Task: estimate the LDA result for HfBa2O4 [I4/mmm] (at 4 gigapascals).
Answer: calculated band gap 3.37 eV

Task: estimate the HSE06@PBE result for Al2InN3 [P3m1].
Answer: calculated band gap 2.19 eV

Task: estimate the WC result for cubic rubidium lead triiodide [Pm-3m].
Answer: calculated band gap 1.17 eV

Q: What does HSE06@PBE give for cubic TaBiBa2O6 [Fm-3m] (uniaxially strained by +1% along [001])?
A: The calculated band gap is 3.86 eV.
Experimentally, TaBiBa2O6 (R-3) has a band gap of 3.2 eV (film, 40 nm, optical absorption).

Q: What does PBEsol give for Ca4PSbO [I4mm] ((001)-plane biaxial strain: +1.6%)?
A: The calculated band gap is 1.11 eV.

Q: What does LDA give for an ultrathin sheet of SnZrTe4 (ε_biax = +0.8% in plane)?
A: The calculated band gap is 0.00 eV.

Task: estimate the HSE06@PBE result for AlAuF4 [Cmmm] (with the lattice vectors of AgAlF4).
Answer: calculated band gap 1.87 eV

Task: estimate the LDA result for B6N5As [Cm] (at 8 gigapascals).
Answer: calculated band gap 0.48 eV

Task: estimate the PBEsol+D3(BJ) result for ZnMg3O4 [Cmmm].
Answer: calculated band gap 3.48 eV

Q: What does PBEsol give for K2ClI [P4/mmm] (at 1 gigapascals)?
A: The calculated band gap is 3.25 eV.

Task: estimate the PBE0@PBE result for SnSi5Ge6 [Pmm2] (+0.75% uniaxial strain along [010]) (remark: doubtful: the step to a band edge, which was taken from another method's bands, may not hold here).
Answer: calculated band gap 1.34 eV

Q: What does PBEsol give for GePb2C2Sn [P3m1] (with the lattice vectors of GeTa2C2Sn)?
A: The calculated band gap is 0.00 eV.

Task: estimate the HSE06@PBE result for Bi2Mg2Sr [P-3m1] (with the lattice vectors of BaMg2Bi2).
Answer: calculated band gap 0.77 eV

Q: What does HSE06@PBE give for soda ash [C2/m] ((010)-plane biaxial strain: +1%)?
A: The calculated band gap is 5.96 eV.

Q: What does HSE06@PBE give for AlGaN2 [P4/mmm] (uniaxially strained by -2% along [001])?
A: The calculated band gap is 2.22 eV.

Q: What does HSEsol give for Ga2In2PSbAs2 [C2] (at 6 gigapascals)?
A: The calculated band gap is 1.04 eV.